DFT results

We ran DFT-HSE06 on GaAl2N3 (I4/mmm) and found that its theoretical band-gap energy is 4.04 eV. In the lab, GaAl2N3 (alloy, P63mc) shows a band gap of 4.87 eV (film, optical transmittance and reflectance).
When titanium nitride (P6_3/mmc) (P63/mmc before relaxation) is calculated with DFT-PBEsol, the basal-plane ρλ is 9.503 10⁻¹⁶ Ω m², the ρλ along the c-axis is 6.992 10⁻¹⁶ Ω m² and the total energy with respect to the NaCl-type structure is 144.6 meV atom⁻¹.
When Pt2Au3 (R-3m) (+2% biaxial strain in the (0001) plane) is calculated with DFT-PBEsol (remark: without LO-TO splitting), the highest optical phonon frequency at Γ is 172 1/cm.
We ran DD-r²SCANH on KNbO3 (R-3) and found that its theoretical band-gap energy is 6.83 eV.
We ran PET-OMAD-S+D3(BJ) (machine-learned potential) on kesterite-type CZTSe (shear strain of +1.5% between the [110] and [001] directions) and found that its lowest optical phonon frequency at Γ (imaginary shown as negative) is 53.53 1/cm.
We ran N12 on Cd4SeTe3 (Pmm2) and found that its cell volume per atom is 33.0 Å^3/atom.
When Sc5Co4Ni (P4/mmm) is calculated with PET-OMat-S (machine-learned potential) (remark: without LO-TO splitting), the highest optical phonon frequency at Γ is 305 1/cm.
When Ba3NiO4 (R-3c) (+1.2% uniaxial strain along [11-20]) is calculated with DFT-r2SCAN, the cell volume per atom is 18.5 Å^3/atom.